CoNi₄Ga₅ in R3̄m was studied in r2SCAN, where its formation energy equals -0.32 eV/atom.
Tm₅Pd₂Pb in I4/mcm was studied in r2SCAN, where its formation energy equals -0.72 eV/atom.
TmPdAs in Pnma was studied in r2SCAN, where its formation energy equals -1.31 eV/atom.
ZnAl₂S₄ in P1 was studied in r2SCAN, where its formation energy equals -1.15 eV/atom.
NbCu4Al8 in I4/mmm was studied in r2SCAN, where its formation energy equals -0.19 eV/atom.
LaRhGe in P2₁/c was studied in r2SCAN, where its formation energy equals -0.99 eV/atom.
Within r2SCAN, Cu₅In₂Al₃O₁₀ in P1̄ is found to have a formation energy of -1.85 eV/atom.
CsYZr₃N₅ in P6₃mc was studied in r2SCAN+rVV10, where its formation energy equals -1.72 eV/atom.
Tl₂HgO₂ in I4/mmm was studied in r2SCAN+rVV10, where its formation energy equals -0.50 eV/atom.
Within r2SCAN, BaNi₂Zn in R3̄m is found to have a formation energy of -0.14 eV/atom.
In experiments on SrSi2 (I41/amd), the formation enthalpy is -120.9 kJ/mol (298 K, Knudsen effusion mass spectrometry and weight loss). Within PBE, SrSi₂ in P3̄m1 is found to have a formation energy of -0.36 eV/atom.
Ru₄SiP in P2₁/m was studied in r2SCAN, where its formation energy equals -0.43 eV/atom.
Within r2SCAN, Lu₄Pd₃ in I4̄3d is found to have a formation energy of -0.76 eV/atom.
La2Zr4C5 in R-3m was studied in r2SCAN, where its formation energy equals -0.72 eV/atom.
NaHf₄P₅ in P6₃/mmc was studied in r2SCAN, where its formation energy equals -1.22 eV/atom.
Within r2SCAN, NaCa2PdH5 in I4/mcm is found to have a formation energy of -0.53 eV/atom.
Ba3Ta5N10 in Cm was studied in PBE, where its formation energy equals -1.04 eV/atom.
Within r2SCAN+rVV10, SrCaPdO₃ in Imm2 is found to have a formation energy of -2.35 eV/atom.
CaY₂Cu₃Si₃ in Amm2 was studied in r2SCAN, where its formation energy equals -0.58 eV/atom.
LaNCl in C2/m was studied in r2SCAN+rVV10, where its formation energy equals -1.98 eV/atom.
Within BEEF-vdW, TlHf₂AsTe₂ in P3̄m1 is found to have a formation energy of -0.70 eV/atom.
Ti₂Nb₃Si₃ in P6₃/mcm was studied in r2SCAN, where its formation energy equals -0.71 eV/atom.
Pd₆P in P4/mmm was studied in r2SCAN, where its formation energy equals -0.31 eV/atom.
In experiments on LuPO4 (I41/amd), the formation enthalpy is -1956 kJ/mol (powder, 298.15 K, oxide-melt solution calorimetry). Within r2SCAN, xenotime-type LuPO₄ is found to have a formation energy of -3.26 eV/atom.